Calculated properties

calcium zirconium trioxide (P3m1, trigonal), substitutional Hf on the Zr site (Hf_{Zr}), at a (0001) biaxial strain of +2% (ordered structure's axes), site fraction 1/6 by DFT (LDA) => lattice constant a 3.596 Å, lattice constant c 5.459 Å, change in volume per atom -0.147 %
Pb3 Sr2 (P4/mbm, tetragonal) by DFT-PBE => lattice constant a 8.431 Å, lattice constant c 5.025 Å, density 7.409 g/cm³, mean distance to the nearest neighbour 3.277 Å, shortest distance between two atoms 3.089 Å; vs observed: a = 8.367, c = 4.883 Å